MgSiP2 (magnesium silicon phosphide) (space group P3m1, no. 156) by r²SCAN+D3(BJ) -> atomic volume 21.0 A^3/atom [lab value: MgSiP2 (I-42d): volume = 20.65 Å³/atom (diffraction)]
K2AgF4 (potassium tetrafluoroargentate(II)) (space group I4/mmm, no. 139), +1.5% biaxial strain in the (110) plane, other dimensions held by PBEsol -> electronic density of states near the Fermi level (within about 0.2 eV) 0.406 states/eV per atom, elastic strain energy 1.728 meV atom⁻¹, average in-plane stress (tensile positive) 1.365 GPa
PtS2 (space group P-3m1), +2% biaxial strain in the (0001) plane, other dimensions held by r2SCAN -> computed direct band gap 0.840 eV
Ir1 Na4 O6 Ru1 (space group C2, no. 5) by PBE -> maximum spin magnetic moment on a single atom 1.509 μB
Ag1 Mn1 Pb1 Pt1 (space group P-42m, no. 111) by PBEsol -> computed bandgap energy 0.00 eV
Cd1 S1 Se1 Zn1 (space group Pmm2, no. 25) by PBE -> atomic volume 24.7 A^3/atom
Sr3Al2Sn2 (space group Immm) by r2SCAN -> computed bandgap energy 0.00 eV
YNbO4 (yttrium niobate) (space group P-4m2, no. 115) by PBEsol -> hole conductivity effective mass (directional harmonic mean) 1.362 m₀